First-principles data

formula, space group, case, theory, calculated minimum direct band gap [eV], experiment
GeSiO₄(010) slab, Pc, film 14.1 angstroms in thickness, GGA-PBEsol, 2.952, -
CSi₂N₄, P2₁/m, -, HSE06@PBE, 3.960, -
zirconium tin sulfide ZrSn₂S₆, C2/m, "2D sheet, thickness of 2 layers", HSE06@PBE, 2.296, -
tungsten molybdenum sulfide WMoS₄, Cm, "2D sheet, thickness of 2 layers", GLLB-SC, 2.130, "bulk WMoS4 (alloy, P63/mmc): smallest direct gap = 1.92 eV (80 K, reflectance)"
wurtzite MgTe, P63mc, -, HSE06, 3.244, "band gap = 3.49 eV (β, wurtzite, direct)"
stannous fluoride (SnF₂), P4₁2₁2, "(001) surface, film 10.6 angstroms in thickness", HSE06@PBE, 4.369, -
chalcopyrite cadmium silicon arsenide(110) slab, I4̄2d, film 4.2 angstroms in thickness, HSE06@PBE, 1.642, bulk CdSiAs2 (I-42d): band gap = 1.6 eV
TlAlSSe(112̄0) slab, R3m, film 7.3 angstroms in thickness, GGA-PBEsol, 1.168, -
AgPS₃(110) slab, C2/m, film 5.7 angstroms in thickness, HSE06@PBE, 2.803, -
marcasite-type ruthenium diphosphide, Pnnm, -, HSE06, 1.801, -
AlB3N2P2, Cm, "(010) surface, 7.6 Å film", GGA-PBEsol, 0.910, -
boron nitride (BN), P6̄m2, "2D sheet, thickness of 4 layers", HSE06@PBE, 5.812, "BN (hexagonal (layered), P63/mmc): smallest direct gap = 6.42 eV (film, 300 K, photocurrent excitation spectroscopy)"
antimony telluride (Sb₂Te₃), R3̄m, "2D sheet, 1-layer slab", PBE+D3(BJ), 0.851, -
silica (SiO₂), -, "(110)-oriented slab, ≈12 Å thick, O → S substitution at the outermost O sites", PBEsol+D3(BJ), 3.165, -
CdZnSSe(112̄0) slab, P3m1, film 8.0 angstroms in thickness, HSE06@PBE, 2.792, "Cd0.5Zn0.5S0.5Se0.5 (wurtzite, P63mc): band gap = 2.43 eV (film, 300 K, optical transmission)"
scandium indium nitride Sc₄InN₅, I4/mmm, "(110) surface, film 9.1 angstroms in thickness", HSE03, 1.752, -
B4 magnesium oxide(112̄0) slab, -, film 5.0 angstroms in thickness, r²SCAN, 3.384, "bulk MgO (rock salt, Fm-3m): band gap = 7.7 eV"
InGaS3, Cm, -, GGA-PBE, 0.970, InGaS3 (P61): band gap = 2.73 eV (imaging spectroscopic ellipsometry)
sodium lithium chloride NaLiCl₂, P4/mmm, "(110) surface, film 8.1 angstroms in thickness", GGA-PBE, 5.336, -
SiGe(100) slab, Ama2, 3.9-Å-thick slab passivated with hydrogen, GLLB-SC, 3.141, -
Li₂ClBr(112̄0) slab, P3m1, film 8.0 angstroms in thickness, GGA-PBEsol, 5.299, -
BeZn₂S₂Se(112̄0) slab, P3m1, film 7.5 angstroms in thickness, GGA-PBEsol, 2.647, -
diamond cubic Si, Fd-3m, "(001) surface, 8.2 Å film, hydrogen-capped", r²SCAN, 1.718, "bulk Si (Fd-3m): smallest direct gap = 3.4 eV (298 K, at Γ)"
AlB₂N₃, I4̄m2, -, GGA-PBEsol, 3.458, -